First-principles data

| Crystal | Space group | Case | Theory | Remark | Result | experiment |
|---|---|---|---|---|---|---|
| GeIn2S2Te2 | I-4m2 | - | PBEsol | - | density of states within about 0.2 eV of the Fermi level 0.261 states/eV per atom | - |
| KLaZr2O6 | Amm2 | - | PBE | - | hole mass (harmonic mean over directions) 1.394 m_e | - |
| Zn4STe2Se | Pmm2 | - | Stillinger-Weber (force field) | - | shear modulus (Hill average) 32.61 GPa; Young's modulus (Hill average) 86.28 GPa; Poisson's ratio (Hill average) 0.323; longitudinal speed of sound in a polycrystal 4.885 km/s; transverse speed of sound in a polycrystal 2.498 km/s; elastic Debye temperature 285.2 K | - |
| Mn2PI | Cm | -1% uniaxial strain along [100] | HSE06 | - | computed smallest direct gap 2.365 eV; largest spin moment on one atom 4.269 μB | - |
| ordered Hf<sub>0.5</sub>Zr<sub>0.5</sub>S<sub>1.5</sub>Se<sub>0.5</sub> | #156 | (0001) plane strained biaxially by +3.6% | MACE-MPA-0+D3(BJ) (machine-learned potential) | - | lowest optical phonon at the zone centre (negative if imaginary) 21.13 cm⁻¹ | - |
| Na2CdSnS4 | I-42m | - | HSE06@PBE | - | computed band gap 2.93 eV | - |
| InSr<sub>2</sub>NbO<sub>6</sub> | #123 | - | PBEsol | - | density 5.821 g/cm³; mean distance to the nearest neighbour 2.143 Å; lattice constant a 4.073 Å; lattice constant c 8.237 Å; mean distance from the Sr site to its 12 nearest neighbours 2.901 Å | - |
| beta-Li3PO4 | Pmn21 | - | HSE06@PBE | - | computed band gap 7.70 eV | Li3PO4 (Pnma): optical gap = 8.16 eV (single crystal, 293 K, optical absorption edge at K = 100 cm-1) |
| HgMgSe2 | P63mc | - | PBEsol | - | shear modulus (Hill average) 14.05 GPa; Young's modulus (Hill average) 38.46 GPa; elastic constant C11 70.75 GPa; elastic constant C12 43.43 GPa; elastic constant C13 33.92 GPa | - |
| Co<sub>2</sub>NiCu | #25 | (001) plane strained biaxially by -3.6% | PBEsol | - | longest distance from Ni to its first shell of neighbours 2.508 Å; strain normal to the (001) plane 3.587 % | - |
| Ca<sub>2</sub>P | #166 | - | WC | - | density of states within about 0.2 eV of the Fermi level 0.625 states/eV per atom; mean Fermi velocity 2.907 10⁵ m/s | - |
| SnSSe | #186 | - | LDA | - | volume 23.5 Å³/atom | - |
| Na<sub>4</sub>B<sub>2</sub>O<sub>5</sub> | #15 | (100) plane strained biaxially by +1% | PET-MAD-S 1.6 (machine-learned potential) | - | volume 11.3 Å³/atom | unstrained Na4B2O5 (C2/c): volume = 11.42 Å³/atom (diffraction) |
| Au<sub>3</sub>Pd | #59 | - | PBE | - | energy of formation -0.05 eV/atom | Au3Pd (alloy, Fm-3m): formation enthalpy = -32 kJ/mol, or -0.082 eV/atom (298 K, direct reaction calorimetry) |
| ordered BaZr<sub>0.5</sub>Ti<sub>0.5</sub>O<sub>3</sub> | #123 | (110) plane strained biaxially by -1.5% | PBE | - | mean electron mass 0.64 m_e | - |
| InBNP | #156 | - | PET-OMAD-S+D3(BJ) (machine-learned potential) | - | energy of formation 0.36 eV/atom | - |
| Pd<sub>3</sub>AuInSn | #156 | - | PBE | - | energy of formation -0.43 eV/atom | - |
| CdPbSSe | #160 | - | revPBE | - | computed smallest direct gap 0.973 eV | - |
| ordered Sn<sub>0.5</sub>Ge<sub>1.5</sub>SiN<sub>4</sub> | #6 | - | r2SCAN | - | computed smallest direct gap 2.556 eV | - |
| ordered InP<sub>0.5</sub>As<sub>0.5</sub> | #115 | +1.5% uniaxial deformation along [001] | GFN1-xTB (tight binding) | without LO-TO splitting | top optical phonon 324 cm-1 | - |
| ScInO<sub>3</sub> | #161 | (0001) plane strained biaxially by +2.4% | PBEsol | - | computed band gap 2.69 eV | - |
| InN | - | +0.75% uniaxial deformation along [1-100] | LDA | - | volume 15.3 Å³/atom | unstrained InN (P63mc): volume = 15.39 Å³/atom (diffraction) |
| Sn2SSe3 | C2/m | - | PBE+D3(BJ) | - | computed band gap 0.52 eV | - |
| CsZnAs<sub>3</sub>O<sub>6</sub> | #146 | - | r2SCAN | doubtful | mean distance from the Zn site to its 3 nearest neighbours 1.924 Å | - |
| RbFeF<sub>4</sub> | #123 | - | r2SCAN | - | lattice constant a 3.882 Å; lattice constant c 6.411 Å; density 3.734 g/cm³; mean distance to the nearest neighbour 2.098 Å; shortest distance from Rb to its first shell of neighbours 3.046 Å; longest distance from Rb to its first shell of neighbours 3.046 Å | - |
| MnSe2 | Pa-3 | - | LDA | not the ground state | density of states within about 0.4 eV of the Fermi level 0.836 states/eV per atom; spin polarisation near the Fermi level -86.29 %; largest spin moment on one atom 1.208 μB | MnSe2 (cubic, Pa-3): ordered moment = 5 μB (for Mn, 4.2 K) |
| MoRuSiGe | #25 | - | PET-OMat-S (machine-learned potential) | - | bulk modulus 200 GPa | - |
| ZrHfO4 | I-4m2 | +3% biaxial strain in the (001) plane, other dimensions held | HSE06@PBE | - | computed band gap 5.77 eV | - |
| ordered W<sub>0.5</sub>Mo<sub>0.5</sub>Te<sub>2</sub> | #59 | - | PBE | doubtful | hole mass (harmonic mean over directions) 1.429 m_e | - |
| YSc<sub>3</sub>AlN<sub>5</sub> | #8 | +1% biaxial strain parallel to (010), zero out-of-plane strain | PBE | - | computed band gap 0.39 eV | - |
| Mg<sub>3</sub>PAs | #25 | - | PBEsol | doubtful | mean electron mass 0.36 m_e | - |
| rocksalt ScP | #225 | - | PBEsol | - | energy of formation -1.59 eV/atom | formation enthalpy = -1.78 eV/atom (298 K, Knudsen effusion at 1767-2209 K) |